## Nb5O9Sr2 in P4/mmm
PBE results
modulus of rigidity: 98 GPa
E-modulus: 249 GPa

## elpasolite Cs2F6GaK
r²SCAN0 results
calculated Eg: 10.14 eV

## Ca2O6ReTc in P2_1/c, transition: Curie
r2SCAN results
magnetic disordering energy: 142 meV per spin
retention of local moment size upon spin disordering: 106 %
pressure difference Δp (magnetically disordered minus ordered): 1.4 GPa

## GePtTh in P-62m
r2SCAN results
ΔHf: -0.97 eV per atom

## lithium tetrathioantimonate in I-42m
r2SCAN results
atomic volume: 21.8 Å³/atom

## CMn3Nb3 in I4_1md, double counting: fixed, kelvin: 600
PBEsol+DMFT at 600 K with a fixed double counting results
relative DMFT spectral weight of the magnetic ions at the poorer gap edge (taken as 0 for no gap or a gap set by a wide band): 0.0 %

## EuW2Si2C in P4/mmm
r2SCAN results
B0: 176 GPa

## C16 RhZr2
the RPA on formation and cohesion (on PBEsol's orbitals) results
remark: from hcp Zr
RPA formation energy: -0.55 eV per atom

## Fe2TaTe4 in P-42m
r2SCAN results
max. atomic moment: 3.07 μ_B
saturation magnetisation μ_0M_s: 0.00 T
Fermi-level spin polarization magnitude: 0.0 %
energy of the lowest non-ferromagnetic order relative to the ferromagnetic state: -116 meV per magnetic atom

## AlCoFeO4 in Imma
PBE results
net magnetic moment μ: 0.00 Bohr magnetons per atom
experimental value: AlCoFeO4 (spinel, Fd-3m): saturation moment per atom 0.133 μB (0 K)

## AgCoF6Li in P4_2nm
r²SCANh results
net magnetic moment μ: 0.00 Bohr magnetons per atom

## Cl4Cu in P-1
r²SCAN+rVV10 results
max. atomic moment: 0.55 μ_B
saturation magnetisation μ_0M_s: 0.00 T
energy of the lowest non-ferromagnetic order relative to the ferromagnetic state: -3 meV per magnetic atom

## Br3Hg2I in R-3
r²SCAN+rVV10 results
B0: 13 GPa

## Pt3Sr7 in P6_3mc
PBE results
atomic volume: 35.3 Å³/atom
experimental value: Pt3Sr7 (Pnma): volume 34.24 Å³/atom (diffraction)

## gadolinium metaborate in P2_1
r2SCAN results
remark: the magnetic order is undecided
net magnetic moment μ: 0.70 Bohr magnetons per atom

## KBPO4F in Cc
r²SCAN0 results
net magnetic moment μ: 0.00 Bohr magnetons per atom

## CoFe5O8 in C2/m
r²SCAN+U results
net magnetic moment μ: 0.50 Bohr magnetons per atom

## β-bismuth(III) fluoride
r²SCAN+D4 results
crystallographic density Dx: 8.10 g/cm3
formation energy with respect to competing phases: -322 meV atom⁻¹
experimental value: BiF3 (cubic, Fm-3m): density 8.3 g/cm³ (298 K)

## B2CaNi2O6 in Pnnm
r²SCAN+U results
crystallographic density Dx: 4.21 g/cm3

## Au8DyIn in P4/m
PBE results
crystallographic density Dx: 16.01 g/cm3
formation energy with respect to competing phases: 14 meV atom⁻¹
N(EF): 0.36 per eV per atom

## CuInMgNi in F-43m
r2SCAN results
B0: 108 GPa

## YSnP2 in P4/nmm
PBE results
crystallographic density Dx: 4.87 g/cm3
formation energy with respect to competing phases: 93 meV atom⁻¹
atomization energy per atom: 4.34 eV per atom
N(EF): 0.19 per eV per atom

## MnO3Rb2 in C2/c
r²SCAN+U results
crystallographic density Dx: 4.34 g/cm3

## O3Rb2Sn2 in C2/m
PBE results
atomic volume: 24.6 Å³/atom
experimental value: O3Rb2Sn2 (R-3m): volume 23.07 Å³/atom (diffraction)